Computed values

| crystal | symmetry | case | functional | remark | result | measured |
|---|---|---|---|---|---|---|
| SbFeNi2O6 | R3 | -1% biaxial strain in the (0001) plane | DFT-PBE | - | volume 10 Å³ per atom | - |
| Pd3 Pt1 Si4 | Pm | (010) in-plane biaxial strain of +3.6% | PET-MAD-S 1.6 (machine-learned potential) | - | volume 15 Å³ per atom | - |
| C5 Si7 | P3m1 | - | vdW-DF | - | density of states within about 0.4 eV of the Fermi level 0.173 states/eV per atom | - |
| Ge3 Si13 | Pm | (001) in-plane biaxial strain of -1.5% | PBE0@PBE | - | calculated smallest direct gap 1.683 eV | - |
| B4 Mn1 Ta1 | R3m | (0001) in-plane biaxial strain of -2% | MACE-MPA-0 (machine-learned potential) | - | energy relative to the unstrained cell 13.04 meV/atom; mean in-plane stress, positive in tension -12.28 GPa | - |
| S2 Sn1 | - | free-standing 2D crystal | PW91 | - | ionization potential 6.8 eV | - |
| Ge1 Hf1 Si3 Ti1 | C2 | uniaxial [100] strain of -1% | PET-OMAD-S (machine-learned potential) | - | energy relative to the unstrained cell 1.233 meV/atom; uniaxial stress, positive in tension -2.609 GPa | - |
| CuPt-ordered Ga2PAs | - | - | PET-OMAD-S (machine-learned potential) | - | volume 21 Å³ per atom | - |
| K3TaNb2O9 | Cm | +2% biaxial strain in the (100) plane | DFT-r2SCAN | - | hole mass (harmonic mean over directions) 1.738 m_e | - |
| Mg5 Se1 Te4 | I-4 | - | PET-OMat-S+D3(BJ) (machine-learned potential) | without LO-TO splitting | top optical phonon 287 cm⁻¹ | - |
| InAlO3 | R3m | -2.25% biaxial strain in the (10-10) plane | MACE-MPA-0 (machine-learned potential) | - | energy relative to the unstrained cell 10.30 meV/atom; mean in-plane stress, positive in tension -6.671 GPa | - |
| α-WP2 | - | uniaxial [001] strain of +1% | DFT-PBEsol | - | lattice constant a 8.462 Å; lattice constant b 3.143 Å; lattice constant c 7.526 Å; density 9.370 g/cm³; mean distance to the nearest neighbour 2.384 Å; shortest distance from P to its first shell of neighbours 2.191 Å | WP2 (alpha, monoclinic OsGe2-type, C2/m): a = 8.49, b = 3.162, c = 7.456 Å (single crystal, single-crystal X-ray diffraction, on the paper's own axes); unstrained WP2 (α, C2/m): density 9.3 g/cm³ |
| Cr1 K1 S1 Se1 | R3m | - | PET-OMat-S (machine-learned potential) | - | volume 22 Å³ per atom | - |
| Sn2Pb4C3Ge3 | P3m1 | - | rev-vdW-DF2 | - | calculated band gap 0.0 eV | - |
| FeCr2Se4 | C2/m | +3% biaxial strain in the (010) plane | DFT-PBEsol | - | calculated band gap 0.0 eV | - |
| In1 Te4 V1 | P-6m2 | NM calculation | LDA (VWN) | doubtful | density of states within about 0.4 eV of the Fermi level 0.794 states/eV per atom | - |